DFT results

Calculations on a Co_Ni× center (site 5 of 5) in orthorhombic Co3Ni5 (Pmm2, No. 25) (32-atom cell, Co-rich) with r2SCAN yield a ΔE_f of 0.0 eV.

With r2SCAN, we obtain for an Ir_Rh center in rhombohedral Sc4RhCo2Zn (R-3m, No. 166) (1 in 4) a substitutional energy of -0.3 eV.

Calculations on a sheet of TaWSe4 (Pmma) (2 layers) with optB86b-vdW yield a vacuum work function of 5.5 eV.

With HSE12s, we obtain for a Ta_W center in trigonal WH (P-3m1, No. 164) (1 in 18) an electronic DOS in a window of about ±0.4 eV centered on the Fermi energy of 0.315 states/eV per atom.

Calculations on Ca5MgTe5S (Cm) with HSE06 (remark: doubtful) yield an effective mass of electrons of 0.36 m₀.

As measured, PbSnO3 (Fd-3m) has a volume of 15.39 Å³/atom (diffraction). With PBEsol, we obtain for monoclinic PbSnO3 (C2/m, No. 12) a volume of 15 Å³ per atom.

Calculations on rhombohedral Zr3VTe8 (R-3m, No. 166) with PBEsol+DMFT yield a largest screened d-shell local moment in the paramagnetic phase of 1.951 μB, a largest instantaneous d-electron local moment of 2.502 μB and a quasiparticle mass renormalisation of 2.523.

With GW (G0W0 from r2SCAN), we obtain for Sb substituting for Se in Cd2SnSe4 (I-42m) (1 in 20) a calculated maximum gap around the Fermi energy of 1.143 eV and a calculated E_LUMO − E_HOMO of 1.143 eV.

Experiment gives bulk TlSbS2 (P-1) a smallest direct gap of 1.69 eV (300 K, reflectivity). With r2SCAN, we obtain for the (100) surface plane of triclinic TlSbS2 (8.6 Å film) a calculated E_g (direct) of 1.485 eV.

As measured, PrMnSi (Pmmn) has an ordered moment of 2.86 μB (for Mn, 2 K, neutron powder diffraction). Calculations on tetragonal PrMnSi (P4/nmm, No. 129) with PBEsol yield an electronic DOS in a window of about ±0.2 eV centered on the Fermi energy of 2.413 states/eV per atom, a spin polarization near the Fermi level of 51.56 % and a maximum atom-resolved spin moment of 1.978 μB.

With r2SCAN+SOC, we obtain for a two-dimensional crystal of monoclinic TiS2I2 (C2/m, No. 12) (2 layers) a calculated VBM–CBM gap of 0.8 eV.

Calculations on Tl3AlGa2Se4Te2 (Cm) with PET-OMAD-S+D3(BJ) (machine-learned potential) yield a shear modulus (VRH average) of 16.55 GPa, a Young's modulus E in the Hill approximation of 42.65 GPa, an ω_max(Γ) of the simulation cell of 380.9 1/cm, a mixing enthalpy with respect to Cm Tl3Ga3Se4Te2 and Cm Tl3Al3Se4Te2 of 3.311 meV per atom and an isotropic Poisson ratio (VRH) of 0.288.

Calculations on a V_Zn× center (site 2 of 4) in trigonal Ta3MoZn8 (P3m1, No. 156) (36-atom cell, from the pure elements) with r2SCAN+SOC (remark: doubtful: it includes the strain energy of another functional's geometry) yield a ΔE_f of 2.1 eV.

With PBEsol, we obtain for MgZn3V2O8 (R-3m) a volume of 10 Å³ per atom.

With SevenNet-0 (machine-learned potential), we obtain for the (0001) surface plane of hexagonal CaMg3Cu3 (P63/m, No. 176) (4.2 Å film) a surface energy γ of 0.7 J/m2.

With HSE06, we obtain for the (110) surface of CoPt3Cu2 (Pmm2) (4.3 Å film) a vacuum work function of 5.3 eV.